WPI [P-6m2, No. 187]; PBE+D3(BJ); volume 19.5 Å³ per atom
PtAgCu4 [Pm], +1% biaxial strain in the (001) plane; MACE-MPA-0 (machine-learned potential); volume 13.8 Å³ per atom
MgZnO2 [P3m1, No. 156], +3% isotropic strain within the (0001) plane; DFT (LDA); volume 11.5 Å³ per atom
TaS [P63/mmc, No. 194]; DFT-PBEsol; volume 14.9 Å³ per atom
Ir2Ni6GeSi7 [Pm, No. 6], -0.5% isotropic strain within the (001) plane; DFT-r2SCAN; volume 12.7 Å³ per atom
Mn6RuPtN2 [P4/mmm], -1% biaxial strain in the (110) plane; SevenNet-0 (machine-learned potential); volume 11.2 Å³ per atom
AuInSTe [R3m]; PET-MAD-S 1.6 (machine-learned potential); volume 28.1 Å³ per atom
PdNiSi [F-43m]; DFT-r2SCAN; volume 14.3 Å³ per atom
Na2TaNbO6 [R-3, No. 148], -1% axial strain in the [0001] direction; DFT-PBE; volume 12.1 Å³ per atom
ZnCdIn4Se8 [C2, No. 5]; DFT-PBEsol; volume 27.4 Å³ per atom
Nb2Sn2S5Se3 [Cm, No. 8]; rev-vdW-DF2; volume 23.4 Å³ per atom
Pb3SnS4 [P4/mmm, No. 123]; DFT-PBEsol; volume 25.6 Å³ per atom
WO3 [Pm-3m, No. 221]; DFT-r2SCAN; volume 13.7 Å³ per atom; vs measured: WO3 (P21/c): volume 13.22 Å³/atom (diffraction)
Ga3AsSb2 [I-4m2, No. 119]; PET-OMat-S+D3(BJ) (machine-learned potential); volume 26.8 Å³ per atom
ZrPtGe [F-43m, No. 216]; DFT-PBE; volume 19.9 Å³ per atom; vs measured: ZrPtGe (Pnma): volume 16.91 Å³/atom (295 K, diffraction)
Pb2TiVS6 [Pmm2, No. 25], +1.6% isotropic strain within the (001) plane; DFT (LDA); volume 21.0 Å³ per atom
SnGe6Si [R3m]; DFT-PBEsol; volume 23.9 Å³ per atom
Tl5AuBi6 [I4/mmm, No. 139]; DFT-PBEsol; volume 28.5 Å³ per atom
Sn3GeSi2N8 [Pm, No. 6], pressurized to 6 GPa; PET-MAD-S 1.6 (machine-learned potential); volume 12.9 Å³ per atom
Be [P42/mnm]; PET-OMat-S (machine-learned potential); volume 8.0 Å³ per atom; vs measured: Be (P63/mmc): volume 8.11 Å³/atom (diffraction)
MgSnO3 [R32, No. 155], -2.4% axial strain in the [11-20] direction; DFT (LDA); volume 10.9 Å³ per atom
SrCaTi2O6 [P4/mmm, No. 123]; MACE-MPA-0 (machine-learned potential); volume 12.0 Å³ per atom
NbTi3O8 [C222, No. 21]; DFT-PBE; volume 12.1 Å³ per atom
Na6BiSbO8 [P2, No. 3], -1.5% isotropic strain within the (100) plane; DFT-PBEsol; volume 12.4 Å³ per atom